1. CoNiSi4 (P4/mmm): DFT-LDA volume 12.3 Å³ per atom
2. tetragonal TiHfPbCaO₆ (I-4), -2% equibiaxial strain in (110): GGA-PBE energy relative to the unstrained cell 12.24 meV/atom, mean in-plane stress, positive in tension -7.699 GPa
3. InScN2 (P3m1), P3m1 order with 25% unlike pairs: PBE0 calculated band gap 2.90 eV
4. orthorhombic GaInNAs (Pmm2): GGA-PBE bulk modulus 81 GPa
5. rhombohedral Ga₃In₄As₇ (R3m), -2% equibiaxial strain in (0001): SevenNet-l3i5+D3(BJ) (machine-learned potential) energy relative to the unstrained cell 6.930 meV/atom, mean in-plane stress, positive in tension -2.157 GPa
6. trigonal PdPtRb₄C₄ (P-3m1): PET-OMat-S (machine-learned potential) volume 27.2 Å³ per atom
7. hexagonal NiTiPd₂Ge₂ (P-6m2): GGA-PBEsol volume 14.2 Å³ per atom
8. tetragonal BaTiO3 (P4mm), +1% biaxial strain in the (100) plane, other dimensions held: PBE0 calculated band gap 4.05 eV [lab value: unstrained BaTiO3 (P4mm): band gap 3.15 eV]
9. W8CoPdSi2 (P422): revPBE (remark: doubtful: it includes the strain energy of another functional's geometry) formation energy 0.04 eV per atom
10. monoclinic Al₂GaInO₆ (Cm), +1.5% equibiaxial strain in (010): MACE-MPA-0 (machine-learned potential) volume 11.4 Å³ per atom
11. tetragonal RuTa (P4/mmm), -1% equibiaxial strain in (110): revTPSS volume 15.4 Å³ per atom [lab value: unstrained RuTa (P4/mmm): volume 15.96 Å³/atom (diffraction)]
12. cubic dibarium silicide (Fm-3m): GGA-PBE bulk modulus 22 GPa
13. W (Im-3m): LAK elastic constant C44 139.8 GPa, Poisson's ratio (Hill average) 0.286, longitudinal speed of sound in a polycrystal 5.200 km/s, transverse speed of sound in a polycrystal 2.845 km/s, elastic Debye temperature 373.6 K [lab value: C44 151 GPa (bcc, single crystal, 298 K), Poisson's ratio 0.28 (polycrystal, 295 K), longitudinal speed of sound 5410 m/s (polycrystal, drawn), transverse speed of sound 2.887 km/s (293 K), Debye temperature 400 K (compiled low-temperature limit)]
14. NiAs-type BaO (P63/mmc), -0.5% biaxial strain in the (0001) plane: GGA-PBE volume 20.7 Å³ per atom
15. rhombohedral Al₂PAs (R3m), (0001)-plane biaxial strain: +3.6%, cell clamped out of plane: WC energy relative to the unstrained cell 31.64 meV/atom, mean in-plane stress, positive in tension 6.019 GPa
16. orthorhombic PbAu₄GeP₄ (Amm2): GGA-PBEsol (remark: doubtful: it includes the strain energy of another functional's geometry) formation energy -0.07 eV per atom